| Formula | Symmetry | Case | Method | Remark | Result | experimental value |
|---|---|---|---|---|---|---|
| Hg$_{5}$S$_{2}$SeTe$_{2}$ | No. 107 | - | DFT-PBEsol | doubtful: it includes the strain energy of another functional's geometry | E$_{form}$ 0.0 eV/atom | - |
| polar orthorhombic zirconia | - | +2% biaxial strain in the (100) plane | rigid-ion Morse (force field) | - | V/N 12 Å³/atom | unstrained ZrO2 (Pca21): volume 11.28 Å³/atom (diffraction) |
| RhCo | No. 65 | - | DFT (LDA) | - | E$_{form}$ 0.3 eV/atom | - |
| cubic lead titanate | - | started as Pmmm | LAK | doubtful: it includes the strain energy of another functional's geometry | energy per atom referenced to the Pm$\bar{3}$m structure -0.01 meV per atom | - |
| MnVN$_{2}$Br$_{2}$ | No. 187 | -0.75% biaxial strain in the (0001) plane | rev-vdW-DF2 | - | (0001) out-of-plane strain 0.339 % | - |
| BC$_{2}$N | No. 25 | +4.5% uniaxial strain along [010] | PBE+D3 | - | ε$_{s}$ 8 | - |
| beta-tungsten monoboride | - | +1.5% uniaxial strain along [001], other dimensions held | DFT (r2SCAN) | - | near-Fermi-level density of states (DOS, window half-width ≈ 0.2 eV) 0.370 states/eV per atom; ⟨v$_{F}$⟩ 6.992 10⁵ m/s; E(ε) − E(0) 4.026 meV per atom; uniaxial tensile stress (negative in compression) 8.365 GPa | - |
| bismuth selenochloride | No. 62 | at 3 GPa | DFT (r2SCAN) | doubtful: the cell's symmetry or starting geometry may have kept it from a lower structure | theoretical E$_{g}$ (direct) 2.111 eV | - |